| compound | space group | case | theory | remark | result | experimental value |
|---|---|---|---|---|---|---|
| ordered PbS0.5Se0.5(010) | #12 | t_film = 4.2 Å | DFT (LDA) | - | surface energy σ 0.35 J m⁻² | - |
| ScTaMnCo | #99 | - | DFT (r2SCAN) | - | softest optical mode frequency at q = 0 (negative if unstable) 116.9 1/cm | - |
| cadmium metastannate (CdSnO3) | #155 | neutral O vacancy (4-fold site), 30-site supercell, all Δμ = 0 relative to the elemental phases | DFT-PBE | doubtful: it includes the strain energy of another functional's geometry | E_form 2.94 eV | - |
| Na2HgO2 | #139 | neutral interstitial F, 25-site supercell, all Δμ = 0 relative to the elemental phases | PBE+D3(BJ) | doubtful: it includes the strain energy of another functional's geometry | E_form -2.08 eV | - |
| WGeSi | I4mm | - | DFT (LDA) | - | density of states within about 0.2 eV of the Fermi energy 0.158 states/eV per atom; Fermi velocity averaged over the Fermi surface 4.983 10⁵ m/s | - |
| tetragonal gamma-lithium aluminate(001) | - | t_film = 6.3 Å | DFT (LDA) | - | E_vac − E_CBM 2.84 eV | - |
| ordered Sn0.5Ge0.5Bi2Se4 | - | substitutional Pb on the Bi site (site 3 of 4) in a sheet, doped with 12.5% lead | DFT (LDA) | doubtful | electron work function 5.75 eV | - |
| GeCrTe3 | #148 | - | rev-vdW-DF2 | - | magnetic moment per atom 0.60 μB/atom | net moment 0.6 μB/atom (roughly, at 2 K, by SQUID magnetometry, on a single crystal) |